Calculated properties

- Ca2MgO6Rh (R-3), (0001)-plane biaxial strain: -1.2%: DFT (PBEsol) (remark: not the ground state) net magnetization 0.21 μB/atom
- CoGaNi2 (P4/mmm): PBEsol+SOC net magnetization 0.46 μB/atom
- Au6MnTi (C2/m): HSEsol net magnetization 0.70 μB/atom
- C4H12CuN2O6 (C2/c): HSEsol net magnetization 0.04 μB/atom
- CrMoO6V2 (R3): hybrid DFT (HSE06) (remark: doubtful) net magnetization 0.00 μB/atom
- HfMn2Ni9 (P4/mmm): r2SCAN+rVV10 net magnetization 0.93 μB/atom
- B12Pu (Fm-3m), under uniaxial strain of +3% in the [001] direction: PBEsol+SOC net magnetization 0.29 μB/atom
- CdI2-type FeBr2 (P-3m1), spins parallel: rVV10+SOC net magnetization 1.33 μB/atom; vs expt.: FeBr2 (P-3m1): saturation moment per atom 1.416 μB (in a saturating field, 4.2 K, magnetization above the metamagnetic transition at 3.15 T)
- WC-type CV: WC net magnetization 0.29 μB/atom
- FeNi3 (P6_3/mmc): DFT (PBEsol) net magnetization 1.15 μB/atom; vs expt.: FeNi3 (Cu3Au type, Pm-3m): saturation moment per atom 1.2 μB (ordered, approximate)
- GeIr3Mn2 (P-3m1), pressure: 6 GPa: DFT (r2SCAN) net magnetization 1.50 μB/atom
- H4CrO2Cl2 (C2/m), spins parallel: WC net magnetization 0.44 μB/atom